{"compound": "LaLiSb2O7", "space_group": "I-4m2", "system": "-3% biaxial strain in the (001) plane", "method": "SCAN", "remark": "doubtful", "hole effective mass (harmonic mean over directions) [m_e]": 3.298}
{"compound": "TiGeSi2O8", "space_group": "Immm", "system": "-2% biaxial strain in the (100) plane", "method": "rSCAN", "hole effective mass (harmonic mean over directions) [m_e]": 1.360, "strain-induced change in total energy [meV/atom]": 10.86}
{"compound": "Al2Ga2ScN5", "space_group": "C2/m", "method": "PBE", "remark": "doubtful", "hole effective mass (harmonic mean over directions) [m_e]": 0.608}
{"compound": "CdSiP2", "space_group": "I-42d", "method": "PBEsol", "hole effective mass (harmonic mean over directions) [m_e]": 0.258, "experiment": "hole mass 0.7 m_e (chalcopyrite)"}
{"compound": "In2GeHfO7", "space_group": "Cm", "system": "-1.5% biaxial strain in the (001) plane", "method": "PBEsol", "remark": "doubtful", "hole effective mass (harmonic mean over directions) [m_e]": 3.394}
{"compound": "CoAgAsCl", "space_group": "R3m", "method": "r2SCAN", "hole effective mass (harmonic mean over directions) [m_e]": 3.275}
{"compound": "tetragonal Ruddlesden-Popper Hf2Sr3O7", "method": "PW91", "hole effective mass (harmonic mean over directions) [m_e]": 1.380}
{"compound": "HfZrBa2O6", "space_group": "P4/mmm", "method": "PBE", "remark": "doubtful", "hole effective mass (harmonic mean over directions) [m_e]": 1.145}
{"compound": "In2ZnO4", "space_group": "Pnma", "system": "+2.4% uniaxial strain along [100], other dimensions held", "method": "PBEsol", "hole effective mass (harmonic mean over directions) [m_e]": 1.589, "strain-induced change in total energy [meV/atom]": 5.236, "uniaxial stress σ (positive in tension) [GPa]": 5.853}
{"compound": "MgGeO3", "space_group": "P4mm", "method": "r2SCAN", "remark": "doubtful", "hole effective mass (harmonic mean over directions) [m_e]": 1.169}
{"compound": "Sn4SSe7", "space_group": "Pm", "method": "r²SCAN+D3(BJ)", "remark": "doubtful", "hole effective mass (harmonic mean over directions) [m_e]": 0.474}
{"compound": "α-GaAsO4", "system": "-3% biaxial strain in the (11-20) plane", "method": "PBE", "remark": "doubtful", "hole effective mass (harmonic mean over directions) [m_e]": 4.787}
{"compound": "ZrHfSr2O6", "space_group": "P21/c", "system": "+2.4% biaxial strain in the (001) plane", "method": "LDA", "remark": "doubtful", "hole effective mass (harmonic mean over directions) [m_e]": 7.888}
{"compound": "TiZrSn2O6", "space_group": "Pmm2", "method": "r2SCAN", "remark": "doubtful", "hole effective mass (harmonic mean over directions) [m_e]": 0.555}
{"compound": "ScInO3", "space_group": "R32", "method": "PBEsol", "remark": "doubtful", "hole effective mass (harmonic mean over directions) [m_e]": 1.384}
{"compound": "AlGaN2", "space_group": "Cm", "system": "+1% uniaxial strain along [010]", "method": "PBEsol", "hole effective mass (harmonic mean over directions) [m_e]": 0.601, "strain-induced change in total energy [meV/atom]": 0.983, "uniaxial stress σ (positive in tension) [GPa]": 2.981}
{"compound": "Ti2AgYO6", "space_group": "I-42m", "method": "r2SCAN", "hole effective mass (harmonic mean over directions) [m_e]": 1.853}
{"compound": "gamma-WO3", "system": "+2% uniaxial strain along [100], other dimensions held", "method": "PBE", "remark": "doubtful", "hole effective mass (harmonic mean over directions) [m_e]": 1.670}
{"compound": "orthorhombic SiSe2", "system": "-1.5% biaxial strain in the (001) plane", "method": "PBEsol+D3", "remark": "doubtful: it relaxed to a cell whose proportions differ from the given one's by over 8%", "hole effective mass (harmonic mean over directions) [m_e]": 0.915, "strain-induced change in total energy [meV/atom]": 1.644, "average in-plane stress (σxx + σyy)/2 (tensile > 0) [GPa]": -0.781}
{"compound": "Ti2SnHfO8", "space_group": "P2", "method": "r2SCAN", "remark": "doubtful", "hole effective mass (harmonic mean over directions) [m_e]": 2.581}
{"compound": "Mo3WS8", "space_group": "P-6m2", "system": "+0.75% uniaxial strain along [11-20]", "method": "r2SCAN", "hole effective mass (harmonic mean over directions) [m_e]": 0.672}
{"compound": "ZnO", "method": "PBEsol", "hole effective mass (harmonic mean over directions) [m_e]": 0.389, "G_Hill [GPa]": 40.72, "VRH Young's modulus [GPa]": 111.8, "C11 [GPa]": 204.7, "C12 [GPa]": 124.4, "experiment": "hole mass 0.59 m_e (wurtzite, single value), shear modulus 44.2 GPa (zincite, polycrystal, 298 K, 99% dense, ultrasonic interferometry), Young's modulus 123.5 GPa (ceramic, pore-free), C11 209 GPa (zincite, single crystal, 298 K), C12 121.1 GPa (single crystal, 300 K)"}
{"compound": "AlB7N8", "space_group": "Cm", "method": "mBJ", "remark": "doubtful", "hole effective mass (harmonic mean over directions) [m_e]": 1.143}
{"compound": "marcasite-type OsP2", "method": "PBEsol", "remark": "doubtful", "hole effective mass (harmonic mean over directions) [m_e]": 0.957}
{"compound": "BiAuO2", "space_group": "P3m1", "method": "LDA", "hole effective mass (harmonic mean over directions) [m_e]": 1.079}
{"compound": "delafossite YCuO2", "space_group": "R-3m", "method": "PBE", "remark": "doubtful", "hole effective mass (harmonic mean over directions) [m_e]": 1.671}
{"compound": "In2GeSnO7", "space_group": "Cm", "method": "PBEsol", "hole effective mass (harmonic mean over directions) [m_e]": 2.140}
{"compound": "MoSe2", "system": "sheet, -1.2% uniaxial strain in its plane, at right angles to a shortest lattice vector", "method": "PBEsol", "hole effective mass (harmonic mean over directions) [m_e]": 0.661, "strain-induced change in total energy [meV/atom]": 1.665, "uniaxial stress (tension positive) [N/m]": -1.418}
{"compound": "Ti2HfPb3O9", "space_group": "Cmmm", "method": "LAK", "remark": "doubtful", "hole effective mass (harmonic mean over directions) [m_e]": 0.514}
{"compound": "LiNaC2", "space_group": "Imm2", "system": "+2% biaxial strain in the (010) plane", "method": "PBE", "remark": "doubtful", "hole effective mass (harmonic mean over directions) [m_e]": 2.060}
{"compound": "BaSrHf2O6", "space_group": "P4/mmm", "method": "PBEsol", "remark": "doubtful", "hole effective mass (harmonic mean over directions) [m_e]": 1.187}
{"compound": "MoWO6", "space_group": "P4/n", "system": "-2.25% uniaxial strain along [100]", "method": "PBE", "remark": "doubtful", "hole effective mass (harmonic mean over directions) [m_e]": 4.508}